{"compound": "Ru7Si2O12", "space_group": "#15", "system": "on the lattice of Fe7Si2O12", "method": "HSE06 hybrid DFT", "magnetic moment [μB per atom]": 0.2}
{"compound": "TiCo6Ge6", "space_group": "#191", "system": "-2% uniaxial strain along [11-20]", "method": "r2SCAN meta-GGA", "density of states within about 0.4 eV of the Fermi level [states/eV per atom]": 0.650, "energy relative to the unstrained cell [meV/atom]": 4.759, "uniaxial stress, positive in tension [GPa]": -5.831}
{"compound": "Ta2Se", "space_group": "#129", "system": "-1% biaxial strain in the (001) plane", "method": "r2SCAN+D3(BJ)", "lattice constant a [Å]": 3.331, "lattice constant c [Å]": 9.993, "density [g/cm³]": 13.21, "mean distance to the nearest neighbour [Å]": 2.704, "shortest distance from Se to its first shell of neighbours [Å]": 2.651, "longest distance from Se to its first shell of neighbours [Å]": 2.856, "experimental value": "unstrained Ta2Se (P4/nmm): a = 3.375, c = 9.832 Å"}
{"compound": "TiRhCoGe", "space_group": "#160", "system": "-1.6% biaxial strain in the (0001) plane", "method": "DFT (PBEsol)", "remark": "doubtful: the gap is so narrow that the bands may be inverted", "electron effective mass [electron masses]": 0.61}